First-principles data

formula, symmetry, system, method, remark, result, measured
HfZr2TiO8, P-42m, -1% biaxial strain in the (100) plane, optB88-vdW, -, calculated min. direct gap 3.431 eV, -
SrMg2P2, P-3m1, "+2.4% uniaxial strain along [0001], other dimensions held", GGA-PBEsol, -, calculated min. direct gap 2.007 eV, -
Lu3InS6, R3, -, HSE, -, calculated min. direct gap 3.136 eV, -
Al3InSb4, I-42m, +2% biaxial strain parallel to (100), GLLB-SC, -, calculated min. direct gap 1.528 eV, -
Cl6CsFr2K3, C2/m, constrained to the Fr2CsK3Br6 lattice, TASK, -, calculated min. direct gap 7.801 eV, -
tetragonal perovskite O3PbTi, -, -, GLLB-SC, -, calculated min. direct gap 4.253 eV, -
Ga2GeSe, I-42d, at a pressure of 4 GPa, HSE, -, calculated min. direct gap 1.503 eV, -
Ba2HfO6Pt, Fm-3m, -, DFT-LDA, -, calculated min. direct gap 1.626 eV, -
wolframite-type NbO4Sc, P2/c, -2% axial strain in the [001] direction, r2SCAN+SOC, -, calculated min. direct gap 4.123 eV, "unstrained NbO4Sc (monoclinic wolframite-type, P2/c): band gap 4.8 eV (powder, UV-vis diffuse reflectance)"
B7NP6, R3, -, SCAN0, -, calculated min. direct gap 4.269 eV, -
Mg2Cd3Te5, I-4m2, -, HSE, -, calculated min. direct gap 2.139 eV, "Cd0.6Mg0.4Te (alloy, F-43m): band gap 2.35 eV (film, 5 K)"
AlAs2Ga3P2, Cmm2, -, r2SCAN50, -, calculated min. direct gap 3.916 eV, -
spinel GeMg2O4, -, +2% biaxial strain parallel to (001), DD-r2SCANH, -, calculated min. direct gap 6.834 eV, "GeMg2O4 (spinel, Fd-3m): optical gap 5.1 eV (film, spectroscopic ellipsometry)"
AsHSi, R3m, -, DFT-LDA, -, calculated min. direct gap 2.110 eV, -
Cd4HgTe5, R3m, "+4.5% shear, axes [11-20] and [0001]", r²SCAN, -, calculated min. direct gap 0.549 eV, "unstrained Cd4HgTe5 (alloy, F-43m): band gap 1.05 eV (300 K, optical transmission)"
GaHSSi2, P3m1, -, HSE, -, calculated min. direct gap 1.967 eV, -
Be2Br6CsK, Cm, +0.75% biaxial strain parallel to (100), MN12-SX, -, calculated min. direct gap 4.857 eV, -
KAgZn3O4, Cm, -, HSE, -, calculated min. direct gap 1.746 eV, -
RbLi2ScP2, P-3m1, -, AM05, -, calculated min. direct gap 1.057 eV, -
MgLaCuP2, P3m1, -0.8% biaxial strain in the (11-20) plane, r2SCANh+SOC, -, calculated min. direct gap 1.918 eV; E_strain 1.376 meV per atom; average in-plane stress (tensile positive) -1.359 GPa, -
Mg3O4Zn, C2/m, -, WC, -, calculated min. direct gap 3.727 eV, -
AlB3P2Sb2, Cmm2, -, HSE, doubtful, calculated min. direct gap 0.373 eV, -
AlCu2GaS2Se2, C2, -, mBJ, -, calculated min. direct gap 1.665 eV, -
GeO4Zr, I41/a, -, HSE, -, calculated min. direct gap 5.951 eV, -
CaNb2O6, C2/m, -, DD-PBE0+SOC, -, calculated min. direct gap 6.072 eV, -
Hf2N2Se, P63/mmc, -, DSH, -, calculated min. direct gap 2.928 eV, -
Cl2H5N, Imm2, -, HSE06+D3, -, calculated min. direct gap 6.832 eV, -
CuSe3SrY, P21/m, -, revPBE0, -, calculated min. direct gap 2.247 eV, -
La2Zr2O5Te2, I4/mmm, -, r2SCAN+rVV10, -, calculated min. direct gap 1.186 eV, -
F14NbSr2Ta, Pm, +0.75% biaxial strain parallel to (001), r2SCANh, -, calculated min. direct gap 6.542 eV, -
HLiSe, R3m, -, GGA-PBEsol, -, calculated min. direct gap 2.815 eV, -
half-Heusler BiRhZr, -, -2% biaxial strain parallel to (001), RS-DDH, -, calculated min. direct gap 1.540 eV, -